Calculations on a triclinic Sr₃PbI₈(21̄1) slab (space group P1̄, no. 2) with DFT-r2SCAN (remark: perhaps lowered by a distortion) yield a surface energy of 0.2 J/m². With DFT-HSE06, we obtain for Pt5S4 (space group P21/c) a calculated band gap of 0.0 eV. Calculations on a monoclinic Li₂Mn₄N₃(100) slab (space group P2₁/c, no. 14) with DFT-r2SCAN (remark: on the Mn side of (100), next to Mn) yield an energy of H2's fragments side by side in r2SCAN of -0.46 eV. With DFT-r2SCAN, we obtain for orthorhombic Ta₃Ru₃Pt₂ (space group Pmmm, no. 47) a net moment of 0.0 μB per atom. With r²SCAN+U+rVV10, we obtain for monoclinic RbYMnWO₆ (space group P2₁, no. 4) a net moment of 0.0 μB per atom. With r²SCAN+rVV10, we obtain for Li15Mg4Ge (space group P4/mmm) a bulk modulus of 21 GPa. Calculations on monoclinic ZnSn₃Nb₂O₉ (space group Cm, no. 8) with DFT-r2SCAN yield an electronic permittivity by r2SCAN of 5.51. With DFT-PBEsol, we obtain for ThAu2In (space group Fm-3m) a volume of 22 Å³ per atom. As measured, it has a volume of 22.09 Å³/atom (diffraction).